[PET-OMAD-S (machine-learned potential)] Ca2Zn3Si in R-3m: arithmetic mean of the Voigt and Reuss shear moduli = 33.74 GPa, aggregate Young's modulus Y (VRH) = 84.27 GPa, c11 = 108.1 GPa, c12 = 34.93 GPa, c13 = 33.98 GPa, c33 = 84.56 GPa
[PBEsol] rock-salt MgS in Fm-3m, -1.5% uniaxial strain along [001], other dimensions held (remark: without LO-TO splitting): highest-frequency Γ mode without LO–TO splitting = 280 cm^-1; vs measured: unstrained MgS (Fm-3m): highest zone-centre phonon = 240 cm⁻¹ (infrared spectroscopy)
[SevenNet-l3i5 (machine-learned potential)] CuGa5Se8 in F-43m, lattice fixed to that of CuAl5Se8 (remark: without LO-TO splitting): highest-frequency Γ mode without LO–TO splitting = 253 cm^-1
[revPBE] Cs2VPbCl6 in Fm-3m (remark: doubtful): harmonic mean of the directional hole effective masses = 5.438 m_0
[r2SCAN] CaBiO3 in P21/c: average nearest-neighbor distance at the 8-coordinate Ca site = 2.622 Å
[PBE+D3(BJ)] Nb3ReS8 in R3m: E_form = -1.13 eV/atom
[r2SCAN+rVV10] TiTaAl2 in Pmmm, P = 6 GPa: atomic volume = 15.6 Å³/atom
[MACE-MPA-0+D3(BJ) (machine-learned potential)] Zn2SnSiO6 in R3, +2% biaxial strain in the (0001) plane: atomic volume = 10.6 Å³/atom
[r2SCAN+SOC] YTaO4 in P-4m2, P = 9 GPa: atomic volume = 10.9 Å³/atom; vs measured: YTaO4 (P2/c) at ambient pressure: volume = 12.22 Å³/atom (diffraction)
[PBEsol] BaMn2P2 in I4/mmm: DOS near EF (about ±0.2 eV) = 0.637 states/eV per atom, spin polarization P close to the Fermi level = -38.57 %, largest on-site spin moment = 1.463 μ_B; vs measured: BaMn2P2 (ThCr2Si2-type tetragonal, I4/mmm): ordered moment = 4.2 μB (powder, for Mn, neutron diffraction)
[PBE] Pt3Zn3AlSi in Amm2: atomic volume = 14.8 Å³/atom
[AM05] Pb3SnTe4 in P4/mmm, (001) in-plane biaxial strain of +1.2%: harmonic mean of the directional hole effective masses = 0.079 m_0, elastic strain energy = 3.742 meV per atom, average in-plane stress (tensile positive) = 1.431 GPa
[PBE] Nd2Zn3Tl3 in Pmmm, (010) in-plane biaxial strain of +0.8%: lattice parameter along the a axis = 4.554 Å, unit-cell parameter b = 4.673 Å, lattice parameter c = 9.464 Å, density ρ = 9.052 g cm⁻³, nearest-neighbor distance averaged over all atoms = 3.226 Å, shortest Zn nearest-neighbour distance = 3.191 Å
[PBEsol] Ta2NbCN2 in P3m1: E_form = -1.02 eV/atom
[rev-vdW-DF2] Co3Pd2Ge2Si3 in Cmmm, P = 8 GPa: DOS near EF (about ±0.2 eV) = 0.670 states/eV per atom
[mBJ] ordered Hf0.75Zr0.25O2 in P-42m: calculated smallest direct gap = 5.816 eV